According to r2SCAN, Zr4HO in I41md has an incompressibility of 129 GPa.
At the r2SCAN level, Hf<sub>4</sub>NbN<sub>5</sub> in R3m shows an incompressibility of 285 GPa.
According to r2SCAN, Mn3CoSi in P213 has an incompressibility of 131 GPa.
According to r2SCAN, LiRh<sub>2</sub>Ge in Fm-3m has an incompressibility of 188 GPa.
At the r2SCAN level, Ni<sub>7</sub>Pt<sub>4</sub> in P-1 shows an incompressibility of 213 GPa.
According to r²SCAN+rVV10, GaAl<sub>2</sub>N<sub>3</sub> in Cm has an incompressibility of 209 GPa.
According to r²SCAN+rVV10, Ni<sub>2</sub>AuSn<sub>4</sub> in R-3m has an incompressibility of 106 GPa.
According to r2SCAN, Zr3CuN in Cmcm has an incompressibility of 153 GPa.
At the r²SCAN+rVV10 level, Pb<sub>2</sub>UO<sub>5</sub> in P2<sub>1</sub>/c shows an incompressibility of 87 GPa.
At the r²SCAN+rVV10 level, In26AlP27 in F-43m shows an incompressibility of 71 GPa.
At the r2SCAN level, NaNi<sub>2</sub>S<sub>2</sub> in P-3m1 shows an incompressibility of 72 GPa.
At the r²SCAN+U+rVV10 level, Mg<sub>3</sub>FeO<sub>4</sub> in C2/m shows an incompressibility of 158 GPa. Experiment gives Mg3FeO4 (alloy, Fm-3m) a bulk modulus of 162 GPa (X-ray diffraction in a diamond anvil cell at 300 K).
At the r2SCAN level, ThAuAl<sub>2</sub> in Cmcm shows an incompressibility of 106 GPa.
According to r2SCAN, LuCuS2 in P3m1 has an incompressibility of 84 GPa.
At the r2SCAN level, CsGa7 in R-3m shows an incompressibility of 44 GPa.
According to r2SCAN, ErNiSi<sub>2</sub> in Cmcm has an incompressibility of 136 GPa.